DFT results

| formula | space group | system | method | result | experiment |
|---|---|---|---|---|---|
| In3BN4 | P63mc | - | r2SCAN | lattice parameter along the a axis 6.572 Å; c lattice constant 5.356 Å | - |
| Zr2S3Te | C2/m | Br substituting for S (site 2 of 3), 1 in 18 | r2SCAN+D3(BJ) | lattice parameter along the a axis 14.16 Å; b-axis lattice constant 3.742 Å; c lattice constant 12.95 Å; avg. dopant–NN distance (3 neighbors) 2.844 Å; volume change per atom 0.362 % | - |
| ScTl2InBr6 | R3 | - | r2SCAN | lattice parameter along the a axis 8.045 Å; c lattice constant 19.30 Å | - |
| ordered Hf0.5Zr2.5Ru2 | P4/mmm | platinum substituting for ruthenium (site 1 of 2), with 12.5% platinum | r2SCAN | lattice parameter along the a axis 3.272 Å; c lattice constant 17.25 Å; avg. dopant–NN distance (8 neighbors) 2.847 Å; volume change per atom 0.726 % | - |
| LaPdTl | P31m | - | r2SCAN | lattice parameter along the a axis 7.974 Å; c lattice constant 4.024 Å | - |
| InGa4PSb4 | R3m | - | r2SCAN | lattice parameter along the a axis 4.305 Å; c lattice constant 52.94 Å; ρ 5.345 g cm⁻³; ⟨d_NN⟩ 2.615 Å; minimum nearest-neighbour distance 2.551 Å | - |
| C3NH5Br | P-1 | - | HSE06+D3 | lattice parameter along the a axis 4.586 Å; b-axis lattice constant 6.065 Å; c lattice constant 8.554 Å; ρ 2.075 g cm⁻³; ⟨d_NN⟩ 1.212 Å; average layer-to-layer distance 4.388 Å | a = 4.52, b = 6.13, c = 8.88 Å (single crystal, single-crystal X-ray photographs, on the paper's own axes) |
| Sn2BiSbSe5 | Cm | - | r2SCAN | lattice parameter along the a axis 13.37 Å; b-axis lattice constant 5.911 Å; c lattice constant 9.452 Å; ρ 6.048 g cm⁻³; ⟨d_NN⟩ 2.761 Å; cell angle beta (conventional cell) 134.9 deg | - |